Simulation summary

## orthorhombic Rh2Ir3Cr (space group Amm2, orthorhombic)
optB88-vdW results
density of states within about 0.2 eV of the Fermi level: 1.033 states/eV per atom

## orthorhombic Ge2Si3 (space group Imma, orthorhombic)
r²SCAN results
longest distance from Si to its first shell of neighbours: 2.400 Å

## monoclinic ScLa5P6 (space group C2/m, monoclinic)
PET-OMAD-S (machine-learned potential) results
bulk modulus: 75 GPa

## monoclinic Pt2ZrSe6 (space group C2/m, monoclinic), (001)-plane biaxial strain: +1.2%
rev-vdW-DF2 results
computed band gap: 0.25 eV

## hexagonal Bi2VZr3Sc3 (space group P-62m, hexagonal)
HSE06 results
volume: 22.7 Å³/atom

## C13H16Ru (space group P-1), at 6 GPa
DD-RSH-CAM results
computed band gap: 5.19 eV

## orthorhombic Sn2Cu3Pd3 (space group Pmmm, orthorhombic), keeping the Ni3Cu3Sn2 lattice
PET-OMat-S (machine-learned potential) results
bulk modulus: 254 GPa

## YMnC (space group P42/mmc)
r²SCAN+rVV10 results
remark: not the ground state
computed band gap: 0.00 eV

## cubic CrC (space group Fm-3m, cubic)
MACE-MPA-0 (machine-learned potential) results
longitudinal speed of sound in a polycrystal: 8.868 km/s
transverse speed of sound in a polycrystal: 4.355 km/s
elastic Debye temperature: 724.9 K

## CoNiGeSi (space group Pm), +1% biaxial strain in the (001) plane
PBEsol results
density of states within about 0.2 eV of the Fermi level: 0.351 states/eV per atom
energy relative to the unstrained cell: 2.217 meV/atom
mean in-plane stress, positive in tension: 2.886 GPa

## KScS2 (space group P63/mmc)
r²SCAN results
mean electron mass: 0.74 m_e

## tetragonal PdSr3Na (space group I4mm, tetragonal)
PBEsol results
bulk modulus: 15 GPa

## orthorhombic VCo4Ge (space group Pmc21, orthorhombic)
PET-OMat-S (machine-learned potential) results
energy of formation: -0.15 eV/atom

## ScBi3Ru2O9 (space group C2/m), at 20 GPa
LDA results
density of states within about 0.4 eV of the Fermi level: 0.507 states/eV per atom
largest spin moment on one atom: 0.000 μB

## rhombohedral GaS (space group R-3m, rhombohedral)
LDA results
hole mass (harmonic mean over directions): 0.357 m_e

## tetragonal ZnNi2Mo (space group P4/mmm, tetragonal)
r²SCAN results
density of states within about 0.2 eV of the Fermi level: 0.658 states/eV per atom
mean Fermi velocity: 3.874 10⁵ m/s

## orthorhombic AlNbHf2 (space group Cmcm, orthorhombic), under uniaxial strain of -1% in the [001] direction
r²SCAN results
density of states within about 0.2 eV of the Fermi level: 0.759 states/eV per atom
energy relative to the unstrained cell: 1.090 meV/atom
uniaxial stress, positive in tension: -1.683 GPa

## tetragonal Al4Pt5Rh (space group P4/mmm, tetragonal)
HSE06 results
remark: doubtful
density of states within about 0.2 eV of the Fermi level: 0.484 states/eV per atom

## Sr3Sc2O7 (space group I4/mmm)
r²SCAN results
density of states within about 0.4 eV of the Fermi level: 0.915 states/eV per atom

## trigonal ZrTh2O6 (space group P-3m1, trigonal)
r²SCAN results
computed band gap: 4.35 eV

## rhombohedral AlBN2 (space group R3m, rhombohedral)
PET-OMAD-S (machine-learned potential) results
volume: 8.2 Å³/atom

## tetragonal Co5TiGe4 (space group P4/mmm, tetragonal)
PBEsol results
energy of formation: -0.21 eV/atom

## tetragonal InCd2Sc3 (space group P4/mmm, tetragonal)
PET-OMat-S (machine-learned potential) results
remark: without LO-TO splitting
top optical phonon: 194 cm-1

## cubic InN (space group F-43m, cubic)
r²SCAN results
volume: 15.6 Å³/atom
measured: InN (P63mc): volume = 15.39 Å³/atom (diffraction)

## tetragonal PbZnCu2S4 (space group I-42m, tetragonal)
r²SCAN results
energy of formation: -0.48 eV/atom

## trigonal Sn2NbSSe5 (space group P3m1, trigonal)
rev-vdW-DF2 results
density: 5.790 g/cm³
mean distance to the nearest neighbour: 2.666 Å
lattice constant a: 3.709 Å
mean distance from the Nb site to its 6 nearest neighbours: 2.655 Å

## trigonal Pb2SrTe3 (space group P-3m1, trigonal)
MN15-L results
mean electron mass: 0.20 m_e

## rhombohedral InCdPS (space group R3m, rhombohedral)
HSE06 results
lattice constant a: 4.164 Å
lattice constant c: 20.47 Å
density: 4.703 g/cm³
mean distance to the nearest neighbour: 2.537 Å

## tetragonal Zn2MgO3 (space group I-4m2, tetragonal)
GW (G0W0@PBEsol) results
computed band gap: 2.99 eV
measured: Zn2MgO3 (alloy, P63mc): band gap = 3.99 eV (film, optical transmission)

## tetragonal TaFePb2O6 (space group P4/mmm, tetragonal)
rMS-RPBEl results
remark: not the ground state
density of states within about 0.2 eV of the Fermi level: 0.134 states/eV per atom
spin polarisation near the Fermi level: -64.04 %
largest spin moment on one atom: 3.984 μB
measured: TaFePb2O6 (alloy, R3m): ordered moment = 3.08 μB (for Fe, 10 K, neutron powder diffraction)

## Mn2Co3Zn (space group P-3m1)
MACE-MPA-0 (machine-learned potential) results
volume: 11.8 Å³/atom

## Zn4In2AsPN8 (space group Pm)
M11 results
computed smallest direct gap: 8.201 eV